First-principles data

1. ordered PbSi0.5Ge0.5O3 in Cm, monoclinic: LDA volume 13.9 Å3/atom
2. ordered Mg0.5Zn0.5GeO2 in Cmmm, orthorhombic: MACE-MPA-0 (machine-learned potential) volume 12.4 Å3/atom
3. ordered Sb2Se1.5TeS0.5 in Pm, monoclinic: r2SCAN+rVV10 volume 28.8 Å3/atom
4. AlGaI6O18 in P3: SevenNet-l3i5 (machine-learned potential) volume 15.1 Å3/atom
5. ordered Hf0.5Ti0.5NbGe4 in C222, orthorhombic: PBEsol volume 16.3 Å3/atom
6. Sb2Se3 in Pnma: PBE+D3 volume 27.7 Å3/atom; vs lab value: volume 27.09 Å³/atom (diffraction)
7. ordered WHf0.5Ti0.5O4 in Cmm2, orthorhombic: PBE volume 11.6 Å3/atom
8. MnP-type PdGe in Pnma: SevenNet-0 (machine-learned potential) volume 16.6 Å3/atom; vs lab value: volume 15.75 Å³/atom (diffraction)